Calculated properties

Task: estimate the r2SCAN meta-GGA result for SrTe [P6_3/mmc, no. 194] (under an applied pressure of 1.5 GPa).
Answer: theoretical lowest direct bandgap 2.446 eV
When SrTe (Fm-3m) at ambient pressure is measured, the smallest direct gap is 3.6 eV (optical spectroscopy).

Task: estimate the PET-OMAD-S (machine-learned potential) result for RbCdBiBr3Cl3 [P1, no. 1].
Answer: cell volume per atom 35.1 Å³/atom